[DD-r2SCANH with spin-orbit coupling] trigonal Pb4Al2O7 (P-3m1): computed band gap = 3.9 eV
[r2SCAN] Pb2ZnTeO6 (R3): density = 9.01 g/cc, E_hull (compound itself excluded from the hull) = 33 meV/atom, cohesive energy = 3.94 eV atom⁻¹
[HSE06] CsSiI3 (R3m): computed band gap = 0.7 eV
[r2SCAN+rVV10] tetragonal Cs4PtH4 (P4/nmm): average volume per atom = 43 A^3/atom
[HSE06] orthorhombic stannous selenide (Pnma): computed direct gap E_g^dir = 1.30 eV [observed: smallest direct gap = 1.06 eV (orthorhombic layered, single crystal, 300 K, spectroscopic ellipsometry)]
[Boltzmann equation in PET-MAD, on a structure that the potential relaxed and DFT didn't] hexagonal YPO4 (P6222), temperature: 300: isotropic average of the lattice thermal conductivity κ_l at 300 K from MLP-based BTE calculations = 3.20 W/mK, maximum directional lattice thermal conductivity κ_lat at T = 300 K (BTE with MLIP force constants) = 4.66 W/mK, smallest principal value of the MLIP-based BTE lattice thermal conductivity tensor at 300 K = 2.47 W/mK, max-to-min anisotropy ratio of the phonon thermal conductivity at 300 K from BTE calculations with a machine-learned force field = 1.89, average isotopically pure lattice thermal conductivity at 300 K (BTE, machine-learning potential) = 3.22 W/mK, mean relative phonon linewidth at 300 K (BTE, machine-learning potential) = 2.1 % [observed: YPO4 (I41/amd): thermal conductivity = 12.02 W/(m K) (polycrystal, 98% dense, 293 K, from thermal diffusivity and specific heat)]
[r2SCAN] monoclinic SrCdNbN3 (Cc): computed band gap = 2.4 eV
[r2SCAN with spin-orbit coupling] rhombohedral PbHgO2 (R-3m): signed inversion gap at the r2SCAN level (positive if normal, negative if inverted) = 2.07 eV
[r2SCAN+rVV10] trigonal LiCrSn2Se6 (P-31m): electron DOS mass = 2.13 m_e, minimum directional electron effective mass = 0.65 m_e, electron effective mass in the heaviest direction = 1.20 m_e, splitting between the lowest and next conduction bands at the conduction band minimum = 0.29 eV, valence-band DOS effective mass = 2.39 m_e, hole effective mass in the lightest direction = 0.37 m_e
[r2SCAN+rVV10 with independent particles and r2SCAN+rVV10's gap, where absorption reaches 1 per μm] K3Sb (P63/mmc) (remark: by direct transitions alone, 0.11 eV above the indirect gap): threshold energy hν for an absorption coefficient of 1 per micron = 0.90 eV
[r2SCAN] hexagonal Sr6PdCd2 (P-62m): flat-surface absorptance averaged over the solar spectrum = 33 %, −Re(ε)/Im(ε) at a wavelength of 633 nm = 1.40, reflectance at 633 nm = 72 %, T_vis (daylight, 10 nm thick film) = 55 %, reflectivity difference ΔR between polarisations at λ = 633 nm = 1 points, mean imaginary relative permittivity ε″ due to interband transitions in the 800–2500 nm range = 34.4
[HSE06 with spin-orbit coupling] Tl3OCl (P63/mmc): direct–fundamental bandgap difference ΔE_g in HSE06 with SOC = 0.00 eV
[r2SCAN] θ-aluminum(III) oxide (C2/m): electron band mass = 0.40 m_e
[r2SCAN+rVV10] tetragonal Cs2TlPo6 (I4/mmm): net magnetization = 0.0 μB/atom
[r2SCAN] orthorhombic NaBeN (Cmce): density = 2.36 g/cc, E_hull (compound itself excluded from the hull) = -46 meV/atom, cohesive energy = 3.97 eV atom⁻¹
[r2SCAN, from the Fermi surface] tetragonal LaNi2Si2 (I4/mmm): average plasma frequency = 4.62 eV
[r2SCAN+rVV10] Hg2AuSbF6 (R-3): average volume per atom = 15 A^3/atom
[r2SCAN, for the best-conducting or the mean polarisation] orthorhombic CaMg2Au (Cmcm) (remark: above a zero of ε1 at 4.79 eV that is too damped to count): energy of the lowest-lying plasmon mode for the most conducting or the mean polarization = 9.17 eV
[r2SCAN] hexagonal CaTlGa (P-6m2): computed band gap = 0.0 eV
[r2SCAN] cubic LaLuZn2 (Fm-3m): average volume per atom = 24 A^3/atom
[linear response in PBEsol] orthorhombic SrAcTl2 (Amm2): total EPC strength = 0.81
[HSE06] 3R-molybdenum(IV) telluride (R3m): computed band gap = 1.2 eV [observed: MoTe2 (2H): band gap = 1.0 eV (indirect)]
[phonons alone in r2SCAN, at 300 K] rhombohedral Pd3InSnS2 (R-3m): electron mean free path λ at 300 K (r2SCAN) = 4.0 nm
[r2SCAN+rVV10] monoclinic NaBiSn2Te4 (C2/m): enthalpy of formation = -0.5 eV atom⁻¹
[HSE06+D3] rhombohedral CaLu2Se4 (R-3m): computed direct gap E_g^dir = 3.12 eV, density = 6.59 g/cc, E_hull (compound itself excluded from the hull) = 58 meV/atom [observed: CaLu2Se4 (rhombohedral): density = 6.1 g/cm³ (X-ray)]
[LDA] monoclinic La4Ac2B2N7 (C2/m): average volume per atom = 16 A^3/atom
[r2SCAN] tetragonal ThIr2BeB (I4mm): enthalpy of formation = -0.8 eV atom⁻¹
[r2SCAN] hexagonal DyIr2Be3 (P6/mmm): average volume per atom = 14 A^3/atom
[r2SCAN] rhombohedral Ti3Al2C4 (R-3m): density = 4.28 g/cc, cohesive energy = 6.36 eV atom⁻¹, density of states at the Fermi level = 0.216 per eV per atom
[r2SCAN+rVV10] tetragonal Li2AuI3 (P-421m): average volume per atom = 33 A^3/atom
[r2SCAN] orthorhombic LiScAs (Pnma): computed band gap = 0.0 eV
[r2SCAN] cubic HgPb3 (Pm-3m): average volume per atom = 29 A^3/atom